Computed values

CuSnO2 (space group P4mm, no. 99), free-standing 2D crystal, 2 monolayers | r²SCAN+SOC (remark: doubtful) | electronic DOS in a window of about ±0.2 eV centered on the Fermi energy 0.234 states/eV per atom
B32 LiCd, (1 1 1) surface, 11.5-Å-thick slab | LDA (VWN) | electronic DOS in a window of about ±0.2 eV centered on the Fermi energy 0.461 states/eV per atom
Ru3Ga (space group P6_3/mmc, no. 194), (0001) surface, 6.5-Å-thick slab | DFT (PBEsol) | electronic DOS in a window of about ±0.2 eV centered on the Fermi energy 1.267 states/eV per atom
WP2 (space group Cmc21) | DFT (PBE) | electronic DOS in a window of about ±0.2 eV centered on the Fermi energy 0.181 states/eV per atom
TaWS2Te2 (space group Cm, no. 8), free-standing 2D crystal, 1-layer-thick film | vdW-DF-cx | electronic DOS in a window of about ±0.2 eV centered on the Fermi energy 0.713 states/eV per atom
NiAs-type CrSb (space group P6_3/mmc, no. 194) | DFT-LDA | electronic DOS in a window of about ±0.2 eV centered on the Fermi energy 0.546 states/eV per atom | mean carrier speed at the Fermi energy 4.700 10⁵ m/s | spin polarisation in the vicinity of the Fermi level 35.64 % | maximum atom-resolved spin moment 3.181 μB; vs measured: ordered moment = 2.48 μB (single crystal, for Cr, 1.5 K, single-crystal neutron diffraction)
In, (100) surface slab, ~8 Å thick, outermost In replaced by Ag | DFT (PBEsol) (remark: doubtful) | electronic DOS in a window of about ±0.2 eV centered on the Fermi energy 0.500 states/eV per atom
V3B2 (space group P4/mbm, no. 127), (1 0 0) surface, 8.5-Å-thick slab | r2SCAN meta-GGA | electronic DOS in a window of about ±0.2 eV centered on the Fermi energy 0.625 states/eV per atom
Li4Mg (space group C2/m, no. 12), (1 0 0) surface, 20.5-Å-thick slab | DFT (PBE) | electronic DOS in a window of about ±0.2 eV centered on the Fermi energy 0.535 states/eV per atom
Hg2PI (space group R3m, no. 160), free-standing 2D crystal, 1-layer-thick film | vdW-DF-cx | electronic DOS in a window of about ±0.2 eV centered on the Fermi energy 0.034 states/eV per atom
RuNi, (110) film, about 9 Å thick ({100} on the underlying cubic axes), with W for the outermost Ru | PW91 | electronic DOS in a window of about ±0.2 eV centered on the Fermi energy 1.298 states/eV per atom
AgCuNiSn (space group Pmn2_1, no. 31) | r2SCAN meta-GGA | electronic DOS in a window of about ±0.2 eV centered on the Fermi energy 0.418 states/eV per atom
rutile VO2 (space group P4_2/mnm, no. 136), (1 0 0) surface, 6.8-Å-thick slab | DFT (PBEsol) | electronic DOS in a window of about ±0.2 eV centered on the Fermi energy 0.421 states/eV per atom | spin polarisation in the vicinity of the Fermi level 81.39 % | maximum atom-resolved spin moment 1.418 μB
LaMn2Ge2 (space group I4/mmm, no. 139) | DFT (PBE) | electronic DOS in a window of about ±0.2 eV centered on the Fermi energy 0.637 states/eV per atom | spin polarisation in the vicinity of the Fermi level -29.64 % | maximum atom-resolved spin moment 2.205 μB; vs measured: ordered moment = 3.13 μB (ThCr2Si2-type tetragonal, for Mn, 28 K, powder neutron diffraction)
Nb2MoSi6 (space group C222, no. 21), (0 0 1) surface, 6.5-Å-thick slab | DFT (PBEsol) | electronic DOS in a window of about ±0.2 eV centered on the Fermi energy 0.943 states/eV per atom
Hf2ZrMoPb2 (space group Immm, no. 71), (0 0 1) surface, 15.1-Å-thick slab | r²SCAN+SOC | electronic DOS in a window of about ±0.2 eV centered on the Fermi energy 0.466 states/eV per atom
PdAg3 (space group P-6m2, no. 187), (11-20) surface, 7.0-Å-thick slab | r2SCAN meta-GGA | electronic DOS in a window of about ±0.2 eV centered on the Fermi energy 0.429 states/eV per atom
ordered In0.2Al0.8 (space group I4/mmm, no. 139) | DFT (PBE) | electronic DOS in a window of about ±0.2 eV centered on the Fermi energy 0.436 states/eV per atom
TiTa2Si6 (space group C222, no. 21) | DFT (PBEsol) | electronic DOS in a window of about ±0.2 eV centered on the Fermi energy 0.236 states/eV per atom
6R-TaS2 | optB88-vdW | electronic DOS in a window of about ±0.2 eV centered on the Fermi energy 0.557 states/eV per atom
MnNiTe2 (space group R-3m, no. 166), (11-20) surface, 7.6-Å-thick slab | DFT (PBEsol) | electronic DOS in a window of about ±0.2 eV centered on the Fermi energy 0.704 states/eV per atom | spin polarisation in the vicinity of the Fermi level 14.85 % | maximum atom-resolved spin moment 3.963 μB
C54-TiSi2, (0 0 1) surface, 8.5-Å-thick slab | DFT-LDA | electronic DOS in a window of about ±0.2 eV centered on the Fermi energy 0.750 states/eV per atom
CaMnBi2 (space group P4/nmm, no. 129) | r2SCAN meta-GGA (remark: not the ground state) | electronic DOS in a window of about ±0.2 eV centered on the Fermi energy 0.524 states/eV per atom | spin polarisation in the vicinity of the Fermi level -23.46 % | maximum atom-resolved spin moment 4.147 μB; vs measured: ordered moment = 3.73 μB (for Mn, 10 K, neutron powder diffraction)
fluorite-type TiH2, (1 1 1) surface, 7.7-Å-thick slab | PW91 | electronic DOS in a window of about ±0.2 eV centered on the Fermi energy 0.765 states/eV per atom